Simulation summary

With Stillinger-Weber (force field), we obtain for CdHg₃SSe₂Te (Cm, no. 8) a shear sound speed (polycrystalline) of 1.675 km s⁻¹ and an elastic Debye temperature θ_D of 182.8 K. Calculations on InGa6P7 (R3m) with DFT (PBEsol) yield an E_form of -0.36 eV per atom. With DFT (LDA), we obtain for La6As2SbBi3 (C2/m) (at 6 GPa) an electronic density of states near the Fermi level (within about 0.4 eV) of 0.239 states/eV per atom. Calculations on Mg₂GeO₄ (Imma, no. 74) (uniaxial strain ε = -1% along [001]) with DFT (PBEsol) yield a computed band gap of 2.99 eV. Measurements on Mg2GeO4 (spinel, Fd-3m) find an optical gap of 5.1 eV (film, spectroscopic ellipsometry). With PBEsol+SOC, we obtain for CsCaP (P4/nmm, no. 129) (+1% (001) biaxial strain, out-of-plane dimension fixed) a computed band gap of 1.57 eV. With DFT (PBEsol), we obtain for ZrSn₂C₃ (Imm2, no. 44) (remark: doubtful) a static k value of 16.9. With DFT (r2SCAN), we obtain for Zr₂Au₃ (P4/nmm, no. 129) a lowest optical phonon frequency at Γ (imaginary shown as negative) of 40.44 cm⁻¹. With DFT (r2SCAN), we obtain for VMo₂SiC₄ (P3m1, no. 156) an E_form of 0.18 eV per atom. With rev-vdW-DF2, we obtain for Si3C (P63mc) (on the lattice of Ge3C) an electronic density of states near the Fermi level (within about 0.2 eV) of 0.073 states/eV per atom. Calculations on WRuCoPt (Pmmm, no. 47) (in the unit cell of WRuCoNi) with DFT (PBEsol) yield a magnetization M of 0.00 μ_B/atom. Calculations on Zr₂MoPd (P4/mmm, no. 123) with DFT (r2SCAN) yield a lowest optical phonon frequency at Γ (imaginary shown as negative) of 90.85 cm⁻¹. Calculations on Ti₃Si₄C₇ (R3m, no. 160) (+1% isotropic strain within the (101̄0) plane) with PET-OMat-S (machine-learned potential) yield an energy relative to the unstrained structure of 2.840 meV/atom and a half-trace of the in-plane stress tensor (compression negative) of 3.826 GPa. With PET-OMAD-S (machine-learned potential), we obtain for HfTi₃C₂N₂ (I4/mmm, no. 139) a lowest optical phonon frequency at Γ (imaginary shown as negative) of 217.3 cm⁻¹. Calculations on Mg2CdZnS4 (P-4m2) with MACE-MPA-0 (machine-learned potential) yield an elastic tensor component C44 of 28.49 GPa, a Voigt-Reuss-Hill Poisson ratio ν_VRH of 0.341, a longitudinal wave speed c_L in a polycrystal of 5.197 km s⁻¹, a shear sound speed (polycrystalline) of 2.556 km s⁻¹ and an elastic Debye temperature θ_D of 299.9 K. With DFT (LDA), we obtain for ordered Ti₀.₅Hf₀.₅Ir (P4/mmm, no. 123) (in the unit cell of ScHfIr₂) an electronic density of states near the Fermi level (within about 0.2 eV) of 0.968 states/eV per atom and a mean Fermi velocity ⟨v_F⟩ of 2.803 10⁵ m/s. With hybrid DFT (HSE06), we obtain for LiO (P-6m2) (+3% shear strain between [0001] and [11-20]) a computed direct gap E_g,dir of 4.662 eV, an energy relative to the unstrained structure of 0.240 meV/atom and a shear component of the stress tensor of 0.280 GPa. As measured, unstrained LiO (P63/mmc) has an optical gap of 3.0 eV (powder, 295 K, UV/Vis diffuse reflectance). Calculations on ordered BaS₀.₂Se₀.₈ (Immm, no. 71) (+2.4% [010] uniaxial strain, lateral dimensions fixed) with DFT (r2SCAN) yield a computed direct gap E_g,dir of 2.562 eV. Calculations on Ag2ZnGeTe4 (I-42m) with DFT (PBEsol) yield a lowest optical phonon frequency at Γ (imaginary shown as negative) of 33.58 cm⁻¹. Calculations on Mg₃CdS₃Se (Cm, no. 8) with hybrid DFT (HSE06) yield an E_form of -1.34 eV per atom. With DFT (r2SCAN), we obtain for Al₂S₃ (Imm2, no. 44) a lowest optical phonon frequency at Γ (imaginary shown as negative) of 99.12 cm⁻¹, a mean phonon thermal conductivity κ_ph at a temperature of 300 K of 19.28 W/m-K and an isotopically pure lattice thermal conductivity κ_pure at 300 K, averaged over x, y and z of 19.57 W/m-K. Calculations on beta-Si₃N₄ (external pressure of 9 GPa) with DFT (PBEsol) yield an average volume per atom of 10.1 Å³ per atom. Measurements on Si3N4 (P63/m) at ambient pressure find a volume of 10.40 Å³/atom (295 K, diffraction). With PBEsol+SOC, we obtain for cubic NiO (remark: not the ground state) an electronic density of states near the Fermi level (within about 0.4 eV) of 0.858 states/eV per atom, a largest local spin magnetic moment μ_spin of 1.200 Bohr magnetons and a maximum absolute local orbital moment of 0.140 Bohr magnetons. As measured, NiO (Fm-3m) has an ordered moment of 2 μB (rock salt, for Ni). With AM05, we obtain for Sr₂MgSb₂ (Cmc2₁, no. 36) (-2.4% [001] uniaxial strain, lateral dimensions fixed) a computed band gap of 0.65 eV. Calculations on Sn₃SSe₅ (P3m1, no. 156) with GLLB-SC yield a hole effective mass (harmonic mean over directions) of 0.553 m₀.